DFT results

At the PET-OMat-S+D3(BJ) (machine-learned potential) level, In4TeSeS2 in P3m1 (P3m1 order with 12% unlike pairs) shows a volume per atom of 29.3 Å³/atom.

At the r²SCAN level, orthorhombic ZrTiO4 in Cmmm shows a volume per atom of 11.7 Å³/atom.

At the LDA level, orthorhombic iron tetraboride (FeB4) in Pnnm shows a volume per atom of 6.9 Å³/atom. Experimentally, it has a volume of 7.28 Å³/atom (diffraction).

According to PBEsol, ScInN2 in R-3m (+1.5% uniaxial strain along [0001]) has a volume per atom of 12.1 Å³/atom.

At the PBE level, trigonal SiGe11 in P3m1 (uniaxial strain ε = -0.75% along [11-20]) shows a volume per atom of 23.4 Å³/atom.

At the PET-OMat-S (machine-learned potential) level, tetragonal scandium niobate (ScNbO4) in P-4m2 shows a volume per atom of 11.0 Å³/atom.

According to PBE, In2PSb in P-4m2 has a volume per atom of 24.9 Å³/atom.

At the PBEsol level, hexagonal Tl3Br2I in P-6m2 (uniaxial strain ε = -0.5% along [0001]) shows a volume per atom of 36.6 Å³/atom.

At the PW91 level, cubic Mg2LiGe in Fm-3m shows a volume per atom of 19.4 Å³/atom.

At the PBEsol level, rhombohedral PtSr4O6 in R-3c shows a volume per atom of 14.6 Å³/atom. As measured, it has a volume of 14.81 Å³/atom (diffraction).

At the PET-OMat-S (machine-learned potential) level, monoclinic VHfO4 in P21 shows a volume per atom of 11.5 Å³/atom.

At the Stillinger-Weber (force field) level, rhombohedral ZnCdSeTe in R3m shows a volume per atom of 28.1 Å³/atom.

At the PET-OMAD-S (machine-learned potential) level, trigonal InSc2N3 in P-3m1 shows a volume per atom of 11.6 Å³/atom.

At the PBEsol level, rhombohedral Al3InZn2O8 in R-3m shows a volume per atom of 10.3 Å³/atom.

At the r2SCAN+D3(BJ) level, beta-gallium selenide shows a volume per atom of 24.5 Å³/atom. Experiment gives it a volume of 24.24 Å³/atom (diffraction).

At the r²SCAN level, cubic BiRb3 shows a volume per atom of 45.6 Å³/atom.

At the PBE level, HfWN2 in P-6m2 (-2.4% uniaxial strain along [0001]) shows a volume per atom of 10.8 Å³/atom.

According to LDA, tetragonal InBaP in I41md (at 1.5 GPa) has a volume per atom of 27.4 Å³/atom.

At the PBEsol level, orthorhombic NbTa3Se16I2 in F222 (uniaxial strain ε = -1% along [001]) shows a volume per atom of 25.6 Å³/atom.

According to PET-OMAD-S (machine-learned potential), rhombohedral GeSi6C7 in R3m has a volume per atom of 10.6 Å³/atom.

At the PET-OMat-S (machine-learned potential) level, orthorhombic Al2InYN4 in Pmmm (at 2.5 GPa) shows a volume per atom of 11.4 Å³/atom.

At the PBEsol level, tetragonal Zn2BVAs4 in I-4 shows a volume per atom of 19.4 Å³/atom.

At the r²SCAN level, O3-type sodium chromium disulfide in R-3m (under biaxial strain of -3% in the (0001) plane) shows a volume per atom of 17.2 Å³/atom. As measured, unstrained NaCrS2 (R-3m) has a volume of 17.77 Å³/atom (300 K, diffraction).

At the MACE-MPA-0+D3(BJ) (machine-learned potential) level, tetragonal lead tetrafluoride (PbF4) in I4/mmm (at 2 GPa) shows a volume per atom of 14.4 Å³/atom. As measured, PbF4 (I4/mmm) at ambient pressure has a volume of 14.48 Å³/atom (diffraction).

At the PET-MAD-S 1.6 (machine-learned potential) level, monoclinic Si5GeN8 in Cc (uniaxial strain ε = -1.6% along [100]) shows a volume per atom of 10.6 Å³/atom.

According to GFN1-xTB (tight binding), monoclinic W4S5Se3 in Cm (Cm atomic arrangement with 45% mixed pairs) has a volume per atom of 17.4 Å³/atom.

At the PET-OMat-S (machine-learned potential) level, trigonal Zr3HfN4 in P-3m1 (P-3m1 atomic arrangement with 25% mixed pairs) shows a volume per atom of 12.0 Å³/atom.

According to PBEsol, β-silicon nitride in P63/m (uniaxial strain ε = +3.6% along [11-20]) has a volume per atom of 10.6 Å³/atom. Experiment gives unstrained Si3N4 (P63/m) a volume of 10.40 Å³/atom (295 K, diffraction).

At the LDA level, cubic potassium hexachlorostannate (K2SnCl6) in Fm-3m shows a volume per atom of 25.0 Å³/atom. Experimentally, it has a volume of 27.45 Å³/atom (diffraction).

At the PBE level, high-temperature hexagonal cesium copper trichloride shows a volume per atom of 28.2 Å³/atom. When CsCuCl3 (P6122) is measured, the volume is 26.94 Å³/atom (diffraction).

At the GFN1-xTB (tight binding) level, rock-salt PbTe in Fm-3m (+0.5% uniaxial strain along [001]) shows a volume per atom of 30.3 Å³/atom. Experimentally, unstrained PbTe (Fm-3m) has a volume of 33.60 Å³/atom (diffraction).

At the PBE+D3(BJ) level, rhombohedral CdMgS2 in R-3m (at 8 GPa) shows a volume per atom of 17.1 Å³/atom.